First-principles data

[PBE+D3(BJ)] cubic Br3Li6N (Fm-3m, no. 225) (remark: doubtful: it includes the strain energy of another functional's geometry): energy relative to the I4/m structure = 35.47 meV/atom
[HSE06@PBE] rock salt ILi, ε_biax = -1% in the (001) plane: computed band gap = 5.24 eV [experimental value: unstrained ILi (Fm-3m): band gap = 6.0 eV]
[PBE] 6H-SiC (P63mc), -1.6% biaxial strain in the (0001) plane: lattice constant a = 3.050 Å, lattice constant c = 15.26 Å, density = 3.249 g/cm³, mean distance to the nearest neighbour = 1.875 Å, shortest distance from C to its first shell of neighbours = 1.875 Å, longest distance from C to its first shell of neighbours = 1.902 Å [experimental value: unstrained SiC (6H, P63mc): density = 3210 kg/m³ (300 K); unstrained SiC (hexagonal, P63mc): a = 3.081, c = 15.1 Å (long-period hexagonal polytype, not 2H wurtzite)]
[r2SCAN] monoclinic I2SeSi (C2/m, no. 12) (remark: doubtful: it includes the strain energy of another functional's geometry): formation energy = -0.04 eV per atom
[PET-OMat-S (machine-learned potential)] tetragonal intermetallic TiWAgCu (P4mm, no. 99): lowest optical phonon at the zone centre (negative if imaginary) = 110.3 cm⁻¹
[r²SCAN+rVV10] tetragonal CaMgSe8Te2 (I-4, no. 82): density of states within about 0.4 eV of the Fermi level = 0.440 states/eV per atom
[PBE+D3(BJ)] CdI2-type Te2Ti: volume = 25.2 Å³ per atom [experimental value: volume = 26.76 Å³/atom (diffraction)]
[PBE] scheelite-type CrO4Y, ε_biax = -1% in the (001) plane: lattice constant a = 4.989 Å, lattice constant c = 11.46 Å, density = 4.773 g/cm³, mean distance to the nearest neighbour = 1.819 Å, shortest distance from Y to its first shell of neighbours = 2.327 Å, longest distance from Y to its first shell of neighbours = 2.425 Å [experimental value: unstrained CrO4Y (I41/a): a = 5, c = 11.259 Å (synchrotron powder XRD)]
[PBE+D3] trigonal Al4SSe2Te (P3m1, no. 156): volume = 25.8 Å³ per atom
[MACE-MPA-0 (machine-learned potential)] NiBi2SnO6 (R3): volume = 13.5 Å³ per atom
[LDA (VWN)] trigonal YAl2N3 (yttrium aluminum nitride) (P3m1, no. 156): computed band gap = 2.17 eV
[mBJ] beta-N4Sn3: mean electron effective mass = 0.16 electron masses
[HSE06] trigonal HfO2 (hafnium oxide) (P-3m1, no. 164): computed smallest direct gap = 6.519 eV [experimental value: HfO2 (monoclinic, P21/c): smallest direct gap = 5.61 eV (powder, 300 K, diffuse reflectance)]
[PET-OMAD-S+D3(BJ) (machine-learned potential)] trigonal HfSSe (P3m1, no. 156), ε_[11-20] = +2%, uniaxial (remark: without LO-TO splitting): highest zone-center phonon frequency = 303 cm⁻¹
[r2SCAN] tetragonal intermetallic PdAuAg6 (P4/mmm, no. 123): formation energy = -0.07 eV per atom
[LDA] GaInSSe, isolated sheet, in-plane εxx = εyy = -1%: hole mass (harmonic mean over directions) = 0.260 m_e, energy relative to the unstrained cell = 1.671 meV/atom, mean in-plane stress, positive in tension = -0.906 N/m
[HSE06@PBE] orthorhombic CdMg3S2Se2 (Cmm2, no. 35), (001)-plane biaxial strain: +1.5%, cell clamped out of plane: computed band gap = 3.04 eV
[PET-MAD-S 1.6 (machine-learned potential)] orthorhombic intermetallic Re2Ag (Cmmm, no. 65) (remark: doubtful: it relaxed to a cell whose proportions differ from the given one's by over 8%): volume = 15.5 Å³ per atom
[LDA] CuPt-ordered Ga0.5Al0.5As, at 2 gigapascals (remark: without LO-TO splitting): highest zone-center phonon frequency = 376 cm⁻¹
[SCAN] orthorhombic BaSrTi2O6 (barium strontium titanium oxide) (Pmm2, no. 25), ε_[001] = +0.8%, uniaxial: volume = 12.5 Å³ per atom
[rSCAN] orthorhombic intermetallic Fe3Co (Pmm2, no. 25): density of states within about 0.2 eV of the Fermi level = 1.347 states/eV per atom, mean Fermi velocity = 2.791 10⁵ m/s
[PBE] orthorhombic O6Si2Sn (C222, no. 21) (remark: doubtful): hole mass (harmonic mean over directions) = 2.026 m_e
[PBE] LiCo6Pb4 (R-3m): volume = 16.8 Å³ per atom
[rSCAN] cubic intermetallic CaBi3 (Pm-3m, no. 221), in the BaBi3 lattice (remark: doubtful): density of states within about 0.2 eV of the Fermi level = 0.467 states/eV per atom, mean Fermi velocity = 9.668 10⁵ m/s